The (0 1 0) surface plane of orthorhombic CN4Zr5 (space group Immm, #71) (film 4.6 angstroms in thickness) was studied in r²SCAN (remark: doubtful), where its electronic density of states near the Fermi level (within about 0.2 eV) equals 0.535 states/eV per atom. Within MEAM (force field), PtCu6 (space group I4/mmm) (remark: doubtful: it relaxed to a cell whose proportions differ from the given one's by over 8%) is found to have a mean atomic volume of 12.4 Å³ per atom. Within BEEF-vdW, La on the Ca site (LaCa) in monoclinic As4CaY2Zr (space group P2/m, #10) (1 out of 4) is found to have an electronic density of states near the Fermi level (within about 0.4 eV) of 0.177 states/eV per atom. tetragonal La4ScY4 (space group I4/mmm, #139) was studied in PBEsol+SOC, where its mean atomic volume equals 31.7 Å³ per atom. Within MACE-MPA-0 (machine-learned potential), the (1 0 0) surface plane of tetragonal Br2Cl4Rb2Ru (space group I4/mmm, #139) (film 3.6 angstroms in thickness) is found to have a specific surface energy of 0.11 J/m2. Within PBEsol, monoclinic AgCa5 (space group C2/m, #12) is found to have a mean atomic volume of 35.2 Å³ per atom. P on the S site (PS) (site 2 of 2) in monoclinic Ge3S2Se (space group P2_1/m, #11) (1 out of 8) was studied in HSE06, where its calculated energy gap between occupied and unoccupied states equals 0.000 eV. Within r²SCAN, Ta on the Cr site (TaCr) (site 3 of 3) in trigonal Ba5Cr5O14 (space group P-3m1, #164) (1 out of 5) (remark: not the ground state) is found to have a net spin magnetization integrated over the cell of 11 μ_B and a largest single-site spin moment (m_max) of 2.536 μ_B. Within PBEsol, rhombohedral GdIn (space group R-3m, #166) is found to have a net magnetization of 3.58 μB per atom. Within HSE06, a neutral Pd-site vacancy (VPd) (8-fold site) in monoclinic Pd3Te4 (space group C2/m, #12) (28-atom supercell) is found to have an electronic density of states near the Fermi level (within about 0.4 eV) of 0.434 states/eV per atom. A sheet of Pb4O2SBr2 (space group C2/m) (1 layer) was studied in vdW-DF-cx, where its E_vac − E_VBM equals 5.46 eV. Ti3Se4STe (space group Cm) was studied in PET-OMat-S (machine-learned potential) (remark: doubtful: it includes the strain energy of another functional's geometry), where its mixing energy relative to Ti3S5Te and Ti3Se5Te in the P31m structure equals -2.046 meV/atom. Within vdW-DF2, a neutral Nb antisite on the Co site (NbCo) in cubic Co4NbRh (space group F-43m, #216) (pure-element reservoirs, 24-atom supercell) (remark: doubtful: it includes the strain energy of another functional's geometry) is found to have a ΔEf of 1.04 eV. Within PBEsol, a neutral Ag-site vacancy (VAg) (site 4 of 7) in orthorhombic Ag14GaSn (space group Amm2, #38) (32-atom supercell) is found to have an electronic density of states near the Fermi level (within about 0.4 eV) of 0.289 states/eV per atom. The (010) surface of WMoGe2Si2 (space group Amm2) (9.2 Å film) was studied in HISS, where its work function Φ equals 4.36 eV. Within HSEsol, monoclinic LaMg9Y2 (space group C2/m, #12) is found to have an electronic density of states near the Fermi level (within about 0.4 eV) of 0.700 states/eV per atom. The (110) surface of HfZr2NbN4 (space group P4/mmm) (6.7 Å film) was studied in HSE06 (remark: doubtful: it includes the strain energy of another functional's geometry), where its specific surface energy equals 1.51 J/m2. The (11-20) surface plane of trigonal Ga2MnRh3 (space group P-3m1, #164) (film 8.5 angstroms in thickness) was studied in HSEsol, where its electronic density of states near the Fermi level (within about 0.2 eV) equals 0.253 states/eV per atom, its spin polarisation of the electronic states near the Fermi level equals -9.92 % and its largest single-site spin moment (m_max) equals 4.379 μ_B. Within PBEsol, monoclinic Al10As3Ga2P5Sb4 (space group Cm, #8) is found to have a ρ_calc of 3.711 g/cc, a mean nearest-neighbour distance of 2.451 Å, an a-axis length of 40.75 Å, a b lattice parameter of 4.065 Å, a c of 6.999 Å and an interaxial angle β in the conventional cell of 99.87 deg. Within LDA, Cd on the Sb site (CdSb) in rhombohedral SSb2Te2 (space group R-3m, #166) (1 out of 14) (remark: doubtful: it includes the strain energy of another functional's geometry) is found to have a substitution energy E_sub of 0.22 eV. Within r²SCAN, monoclinic Ca2HfN4Ta (space group P2/m, #10) is found to have an electronic density of states near the Fermi level (within about 0.4 eV) of 0.197 states/eV per atom. Within vdW-DF3-opt1, the (0 1 0) surface plane of monoclinic O4ScY (space group Cm, #8) (film 8.9 angstroms in thickness) (remark: doubtful: it includes the strain energy of another functional's geometry) is found to have a specific surface energy of 1.50 J/m2. Within r²SCAN, a (100) film of KLiS (about 13 Å thick, with Cs for the outermost K) is found to have a calculated E_gap of 2.78 eV. Within r²SCAN, a neutral C-site vacancy (VC) in orthorhombic CSi3 (space group Cmcm, #63) (32-atom supercell) is found to have a mean outward displacement of first-shell atoms from the defect site of -0.193 Å and a largest atomic shift in the host crystal of 1.321 Å. Hf on the Sc site (HfSc) in rhombohedral N2Sc2Zr (space group R-3m, #166) (1 out of 14) was studied in r²SCAN+SOC, where its electronic density of states near the Fermi level (within about 0.4 eV) equals 0.515 states/eV per atom. hexagonal BaO3Pd (space group P6_3mc, #186) was studied in vdW-DF-cx, where its calculated smallest valence-to-conduction band gap at the same k-point equals 1.774 eV. Within HSE06+D3(BJ), trigonal SSe5Zr3 (space group P3m1, #156) is found to have a calculated width of the largest electronic gap close to EF of 0.992 eV and a calculated energy gap between occupied and unoccupied states of 0.992 eV. Within OFR2, Cd on the Zn site (CdZn) in orthorhombic MgSnZn (space group Cmc2_1, #36) (1 out of 8) is found to have an electronic density of states near the Fermi level (within about 0.4 eV) of 0.251 states/eV per atom. Within PBEsol, Rh on the Ge site (RhGe) in tetragonal GeS2 (space group I-42d, #122) (1 out of 10) is found to have a net spin magnetization integrated over the cell of 1 μ_B and a largest single-site spin moment (m_max) of 0.409 μ_B. Experimentally, GeSe (orthorhombic layered, Pnma) has an ionisation energy of 5.12 eV ((100) face, UPS). Within r²SCAN, the (1 0 0) surface plane of orthorhombic GeSe (space group Imm2, #44) (film 11.3 angstroms in thickness) is found to have an E_vac − E_VBM of 5.30 eV. Within PET-OMAD-S (machine-learned potential), RbKAuBr4 (space group Pmmm) is found to have a Voigt–Reuss–Hill shear modulus of 7.00 GPa, a Young's modulus (Voigt–Reuss–Hill average) of 17.47 GPa, a highest zone-center phonon frequency of the computed cell of 189.5 cm^-1, a mixing energy relative to K2AuBr4 and Rb2AuBr4 in the P4/mmm structure of 0.711 meV/atom, a Poisson's ratio from the Hill-averaged bulk and shear moduli of 0.248 and a longitudinal acoustic velocity (polycrystalline average) of 2.179 km s⁻¹. A neutral Ti vacancy (site 3 of 4) in Ti4NbCN4 (space group R3m) (40-atom cell) was studied in r²SCAN, where its mean outward displacement of first-shell atoms from the defect site equals 0.075 Å and its largest atomic shift in the host crystal equals 0.145 Å.